Simulation summary

[HISS] trigonal Al2 In4 N3 Sb3 in P3m1: cell volume per atom = 21.9 Å³/atom
[PBEsol] tetragonal Ca1 Cl2 Cs2 I2 in I4/mmm: cell volume per atom = 39.3 Å³/atom
[LDA] tetragonal Ir1 W1 in P4/mmm: cell volume per atom = 14.5 Å³/atom; vs measured: Ir1 W1 (Pmma): volume = 14.78 Å³/atom (diffraction)
[PET-OMat-S (machine-learned potential)] Li2O in Fm-3m, +3% uniaxial strain along [111]: cell volume per atom = 8.4 Å³/atom; vs measured: unstrained Li2O (Fm-3m): volume = 8.22 Å³/atom (diffraction)